{"compound": "KTlBi2S4", "space_group": "P2/m, #10", "method": "HSE06", "calculated band gap [eV]": 1.06}
{"compound": "antifluorite K2O", "method": "HSE06", "calculated band gap [eV]": 3.15}
{"compound": "RhSbTe", "space_group": "P213", "method": "r2SCAN", "calculated band gap [eV]": 0.53}
{"compound": "PdGeSe", "space_group": "P213, #198", "method": "HSE06", "calculated band gap [eV]": 0.15}
{"compound": "TlInS2", "space_group": "Fd-3m, #227", "method": "r²SCAN+rVV10", "calculated band gap [eV]": 0.93, "experiment": "TlInS2 (C2/c): band gap 2.2 eV (indirect)"}
{"compound": "kyawthuite (BiSbO4)", "method": "DD-RSH-CAM with spin-orbit coupling", "calculated band gap [eV]": 4.86}
{"compound": "P4S", "space_group": "Pmmn, #59", "method": "r²SCAN+rVV10", "calculated band gap [eV]": 1.54}
{"compound": "AuSbO4", "space_group": "Cmmm, #65", "method": "HSE06", "calculated band gap [eV]": 2.62}
{"compound": "In2Te2S", "space_group": "Cc, #9", "method": "HSE06", "calculated band gap [eV]": 1.97}
{"compound": "brannerite-type CdV2O6", "space_group": "C2/m", "method": "HSE06", "calculated band gap [eV]": 3.69}
{"compound": "ScMoCrGa", "space_group": "P42/mmc, #131", "method": "HSE06", "calculated band gap [eV]": 0.48}
{"compound": "tetragonal double perovskite Sr2GaSbO6", "method": "an optimally tuned hybrid with spin-orbit coupling", "calculated band gap [eV]": 4.14, "experiment": "band gap 3.52 eV (powder, 295 K, diffuse reflectance)"}